We ran LDA on pyrite-type MgSe₂ (Pa-3) and found that its calculated Eg (direct) is 1.676 eV.

We ran SevenNet-l3i5 (machine-learned potential) on orthorhombic Co1 H1 O3 Sr2 (Immm) (remark: without LO-TO splitting) and found that its top zone-centre optical mode is 630 cm-1.

We ran SevenNet-0 (machine-learned potential) on tetragonal Ag9 Au1 (P4/m) and found that its formation enthalpy is 0.0 eV per atom.

We ran PBEsol+DMFT on trigonal C4 Hf2 Si1 Ti1 (P3m1) (P3m1 site ordering, fraction of unlike pairs = 40%) and found that its long-time d-shell moment in the paramagnet (maximum over sites) is 0.000 μ_B and its largest instantaneous d-shell magnetic moment is 1.473 μ_B.

We ran PBEsol on In2Al2NAs3 (Pmm2) and found that its mean density of states in a window of roughly ±0.2 eV centred on EF is 0.033 states/eV per atom.

We ran r²SCAN on rhombohedral Al3 Ga3 In1 Sb7 (R3m) and found that its electron band mass is 0.05 mₑ.

When cubic Ba2 O6 U1 Zn1 (Fm-3m) is calculated with PBEsol, the softest optical mode frequency at q = 0 (negative if unstable) is -69.20 cm-1, the ε∞ (isotropic average) is 4.951, the polarization-averaged long-wavelength refractive index is 2.225 and the extraordinary minus ordinary refractive index is 0.000.

When cubic perovskite BaTiO₃ ([001], [110] shear strain component = +3%) is calculated with GW (G0W0@PBE), the calculated Eg (direct) is 3.016 eV. In the lab, unstrained BaTiO3 (Pm-3m) shows a band gap of 3.41 eV (thermal gap from high-temperature equilibrium conductivity (above 600 C), conductivity minimum vs PO2).

When Cs2IrCl4IBr (I4mm) is calculated with MACE-MPA-0 (machine-learned potential), the volume is 36 Å³ per atom.

We ran TM on TaW3S7Te (P3m1) and found that its mean density of states in a window of roughly ±0.4 eV centred on EF is 0.211 states/eV per atom.

We ran r²SCAN on triclinic Ag1 Cu3 Nb4 O12 (P1) (at 2.5 GPa) and found that its volume is 11 Å³ per atom.

When trigonal Au1 Co1 Cu3 In1 (P3m1) is calculated with HSE06, the magnetization M is 0.3 μB per atom.

We ran HSE06 on trigonal Er1 La1 Li2 Si2 (P-3m1) and found that its magnetization M is 0.5 μB per atom.

When monoclinic Co2 Fe2 Ni2 Pt1 (C2/m) (at the lattice parameters of Fe₂PtPd₂Ni₂) is calculated with PBEsol, the magnetization M is 1.5 μB per atom.

When orthorhombic Co1 Ni2 Pt1 Si4 (Amm2) (Amm2 site ordering, fraction of unlike pairs = 60%) is calculated with LDA (remark: doubtful: it includes the strain energy of another functional's geometry), the formation enthalpy is -0.4 eV per atom.

We ran r²SCAN on trigonal Bi2 P1 Y3 (P-3m1) and found that its a-axis length is 4.282 Å, its c-axis length is 10.72 Å, its D_calc is 6.984 g/cm^3 and its average nearest-neighbour interatomic distance is 3.012 Å.

We ran r²SCAN on trigonal I1 O6 Sr1 Tl1 (P312) ([1-100] axis strained uniaxially by -1%) and found that its volume is 15 Å³ per atom.

We ran PBEsol on Si7C (Pm) and found that its mean density of states in a window of roughly ±0.2 eV centred on EF is 0.094 states/eV per atom.

When tetragonal Fe1 O4 Sb1 (I4₁md) (-1.2% biaxial strain parallel to (001)) is calculated with PBEsol (remark: doubtful: the result may have an error that comes from the set-up or the analysis), the largest local spin magnetic moment μ_spin is 3.622 μ_B.

When Ag2Zn2AlGaSe6 (P1) (-3% uniaxial strain along [010]) is calculated with PBEsol, the energy relative to the unstrained structure is 4.113 meV atom⁻¹ and the tension-positive uniaxial stress is -1.791 GPa.

When monoclinic Al5 As2 B1 N1 P3 (Pm) (-1% biaxial strain parallel to (100)) is calculated with HSE06, the distance from N to its farthest first-shell neighbor is 1.556 Å and the perpendicular strain ε⊥ along the (100) normal is 0.629 %.

We ran LDA on C4H3Cl2NS (P21/c) (at 1.5 GPa) and found that its hole eff. mass (directional harmonic avg.) is 1.993 mₑ.

When rhombohedral Ni3 Te4 (R-3m) (at 15 GPa) is calculated with PBEsol+DMFT, the long-time d-shell moment in the paramagnet (maximum over sites) is 0.101 μ_B, the largest instantaneous d-shell magnetic moment is 0.977 μ_B and the quasiparticle mass enhancement factor m*/mb is 1.220.

We ran r2SCAN+D3(BJ) on trigonal Pt3 S1 Se4 Te1 (P3m1) and found that its mean density of states in a window of roughly ±0.2 eV centred on EF is 0.211 states/eV per atom.

When monoclinic Mn1 Ni1 Pd6 S8 (P2/m) is calculated with r²SCAN, the volume is 17 Å³ per atom.

We ran HSE06 on orthorhombic Au1 Gd1 O1 S1 (Cmme) and found that its calculated band gap Eg is 1.2 eV.

When an isolated sheet of Se1 Sn2 Te1 is calculated with rMS-RPBEl (remark: doubtful), the electron band mass is 0.11 mₑ.

When ScSbGa2O6 (R3) is calculated with PBEsol, the calculated Eg (direct) is 2.725 eV.

We ran PBEsol on cubic Pu4 S3 Se1 (Pm-3m) (+2.4% biaxial strain parallel to (001)) and found that its D_calc is 10.52 g/cm^3, its average nearest-neighbour interatomic distance is 2.785 Å, its smallest first-neighbour distance of plutonium is 2.785 Å, its distance from Pu to its farthest first-shell neighbor is 2.856 Å and its perpendicular strain ε⊥ along the (001) normal is -0.136 %.

We ran MS2 on Ni2AuIn (F-43m) and found that its mean density of states in a window of roughly ±0.2 eV centred on EF is 0.663 states/eV per atom and its mean Fermi speed is 5.249 10⁵ m/s.

We ran rSCAN on K3Tl2Br5 (I4/mmm) (remark: doubtful: it includes the strain energy of another functional's geometry) and found that its formation enthalpy is -1.6 eV per atom.

When BaSr3Ti4O12 (Amm2) is calculated with HSE06, the calculated band gap Eg is 3.2 eV. In experiments on Ba0.25Sr0.75TiO3 (alloy, Pm-3m), the band gap is 3.4 eV (film, UV-vis spectrophotometry).